Simulation summary

Q: What does DFT (r2SCAN) give for LiRhIn$_2$ [Fm-3m]?
A: The occupation n_4d per Rh atom is 8.5, the occupied Rh 4d band center relative to the Fermi level is -2.26 eV, the occupation n_5s per In atom is 1.1, the occupied In 5s band center relative to the Fermi level is -6.31 eV, the occupation n_5p per In atom is 2.2 and the occupied In 5p band center relative to the Fermi level is -3.36 eV.

Task: estimate the DFT (r2SCAN) result for Pd8PtCu2 [C2/m].
Answer: Fermi-level density of states 1.24 per eV per atom

Task: estimate the r²SCAN+U result for RbMnHP$_3$O$_{10}$ [C2].
Answer: occupation n_3p per P atom 1.1, centre of gravity of the occupied P 3p states with respect to the top of the valence band -6.22 eV, occupation n_2p per O atom 5.0 and centre of gravity of the occupied O 2p states with respect to the top of the valence band -3.72 eV

Task: estimate the DFT (r2SCAN) result for PbAl2(SeO3)4 [P1].
Answer: energy above the convex hull 0.0 meV per atom, atomisation energy per atom 4.41 eV atom⁻¹, crystallographic density D$_x$ 5.00 g/cc and formation energy per atom including spin-orbit coupling -1.540 eV atom⁻¹

Task: estimate the r²SCAN shifted to the HSE06 gap result for PbTi$_2$O$_5$ [Pmmn].
Answer: n(0) 2.16, high-frequency dielectric constant 4.68, refractive index at 589 nm 2.23, optical birefringence (λ → ∞) 0.135, birefringence at a wavelength of 589 nm 0.145 and ν$_d$ 26

Task: estimate the DFT (r2SCAN) result for Sc$_4$PtZn$_2$Ga [R-3m].
Answer: elastic constant C$_{11}$ 179 GPa, elastic constant C$_{12}$ 63.1 GPa, elastic constant C$_{13}$ 50.3 GPa, elastic constant C$_{33}$ 198 GPa, elastic constant C$_{44}$ 46.7 GPa and elastic constant C$_{14}$ -21.8 GPa

Task: estimate the r²SCAN+U result for AgCoF$_5$ [C2/m].
Answer: distance between the nearest cobalt and fluorine atoms 1.84 Å and distance between the nearest silver and fluorine atoms 2.09 Å

Task: estimate the DFT (r2SCAN) result for SrAgAuAl$_2$ [Imm2].
Answer: distance between the nearest gold and aluminum atoms 2.52 Å, distance between the nearest silver and aluminum atoms 2.57 Å and distance between the nearest strontium and gold atoms 3.40 Å

Q: What does r²SCAN+U give for monoclinic double perovskite Sr$_2$MnTeO$_6$?
A: The magnitude of the Mn quadrupole coupling constant is 2.45 MHz, the Mn NQR frequency ν$_{NQR}$ (highest line) is 0.729 MHz, the electric field gradient (EFG) V$_{zz}$ at tellurium nuclei is 0.47 ×10²¹ V/m² and the quadrupole asymmetry parameter for tellurium is 0.07.

Q: What does DFT (r2SCAN) give for Ta$_2$Ir$_2$SnSi [Pm]?
A: The average Bader volume of Ta is 14.6 Å3, the average Bader volume of Ir is 23.8 Å3, the average Bader volume of Sn is 19.2 Å3 and the average Bader volume of Si is 15.3 Å3.

Task: estimate the r²SCAN+U+rVV10 result for KMgTiCl6 [C2/c].
Answer: effective mass of electrons 18.00 m₀

Q: What does DFT (r2SCAN) give for RhIr$_2$Sn$_4$ [R-3m]?
A: The distance between the nearest iridium and tin atoms is 2.63 Å and the distance between the nearest rhodium and tin atoms is 2.73 Å.

Q: What does DFT (r2SCAN) give for Rb$_3$PaO$_4$ [P2/c]?
A: The effective mass of electrons is 12.00 m₀.

Task: estimate the DFT (r2SCAN) result for La$_2$Ni$_4$Ga$_3$Ge [P-4m2].
Answer: mean net atomic charge of La from Bader analysis 1.53 e, mean net atomic charge of Ni from Bader analysis -0.57 e, mean net atomic charge of Ga from Bader analysis -0.13 e and mean net atomic charge of Ge from Bader analysis -0.39 e

Q: What does hybrid DFT (HSE06) give for PbMnIn$_2$I$_6$ [R3]?
A: The computed direct band gap is 2.78 eV and the computed electronic band gap E$_g$ with SOC included is 2.26 eV.

Q: What does DFT (r2SCAN) give for Ba$_2$HfTiN$_4$ [P4mm]?
A: The in-plane (ab) electron effective mass is 0.24 m₀.

Q: What does r²SCAN+U give for NaUI$_4$Br$_2$ [C2]?
A: The magnitude of the U spin magnetic moment with spin-orbit coupling is 1.29 Bohr magnetons.

Task: estimate the r²SCAN + spin-orbit coupling result for C$_{11}$H$_9$F$_3$N$_4$O$_2$ [P-1].
Answer: spin splitting of the valence band 0.00 meV, spin-splitting coefficient α$_{VB}$ 0.00 eV Å, energy separation of the spin-split conduction bands 0.00 meV and conduction-band spin-splitting constant α 0.00 eV Å

Q: What does r²SCAN+rVV10 give for Sr$_2$UNpS$_6$ [P2$_1$/c]?
A: The energy above the convex hull is 39 meV per atom, the atomisation energy per atom is 5.41 eV atom⁻¹, the crystallographic density D$_x$ is 5.35 g/cc and the formation energy per atom including spin-orbit coupling is -2.081 eV atom⁻¹.

Task: estimate the r²SCAN+rVV10 result for Ba$_6$AsP$_3$ [R3].
Answer: effective mass of holes in the a–b plane 2.1 m₀ and hole effective mass along [001] 2.2 m₀

Task: estimate the hybrid DFT (HSE06) result for Cs$_3$Tm$_3$NpS$_8$ [R-3m] (remark: 4f levels left out).
Answer: computed E$_g$ 2.92 eV

Q: What does DFT (r2SCAN) give for EuH$_2$ [Pnma]?
A: The B$_0$ is 45 GPa.
When it is measured, the bulk modulus is 39.9 GPa (powder, compression in helium).

Q: What does hybrid DFT (HSE06) give for Tl$_3$Rh$_3$NpS$_8$ [R-3m]?
A: The computed E$_g$ is 0.40 eV.

Task: estimate the r²SCAN+U result for hexagonal RbNiF3 [P63/mmc].
Answer: occupation n_4p per Rb atom 6.0, centre of gravity of the occupied Rb 4p states with respect to the top of the valence band -7.57 eV, occupation n_3d per Ni atom 8.2, centre of gravity of the occupied Ni 3d states with respect to the top of the valence band -1.59 eV, occupation n_2p per F atom 5.8 and centre of gravity of the occupied F 2p states with respect to the top of the valence band -2.42 eV

Q: What does DFT (r2SCAN) give for V$_3$Cr$_2$Ru [P4/mmm]?
A: The site-resolved magnetic moment (Cr) is 1.49 Bohr magnetons and the site-resolved magnetic moment (Ru) is 0.30 Bohr magnetons.

Task: estimate the r²SCAN+U result for CaYMo$_2$O$_6$ [Pm].
Answer: electron effective mass along [001] 1.9 m₀ and electron effective mass along the a axis 39 m₀

Task: estimate the DFT (r2SCAN) result for WMo$_5$ [C2/m].
Answer: free-carrier plasma energy without interband screening 8.08 eV, ħω of the lowest plasmon 11.03 eV, solar absorptance of an opaque sample 34 %, luminous transmittance of a 10 nm thick film 14 %, hyperbolic bandwidth 0.00 eV and avg. Im ε$_{inter}$ for λ from 800 to 2500 nm 19

Q: What does DFT (r2SCAN) give for ErWC$_2$ [Pnma]?
A: The B$_0$ is 224 GPa.

Q: What does r²SCAN+rVV10 give for Rb2Li2TiSe4 [P42/mcm]?
A: The magnitude of the Li quadrupole coupling constant is 0.051 MHz, the Li NQR frequency ν$_{NQR}$ (highest line) is 0.027 MHz, the electric field gradient (EFG) V$_{zz}$ at titanium nuclei is 0.007 ×10²¹ V/m², the quadrupole asymmetry parameter for titanium is 0.00, the magnitude of the Ti quadrupole coupling constant is 0.039 MHz and the Ti NQR frequency ν$_{NQR}$ (highest line) is 0.008 MHz.

Task: estimate the hybrid DFT (HSE06) result for CsK$_2$PbCl$_5$ [Immm].
Answer: computed E$_g$ 3.98 eV

Task: estimate the r²SCAN+rVV10 result for CsTlI4 (cesium thallium iodide) [P21/c].
Answer: centre of gravity of the occupied I 5p states with respect to the top of the valence band -1.32 eV

Task: estimate the DFT (r2SCAN) result for YScAg$_2$Ge$_2$ [P3m1].
Answer: V/N 19.9 Å^3/atom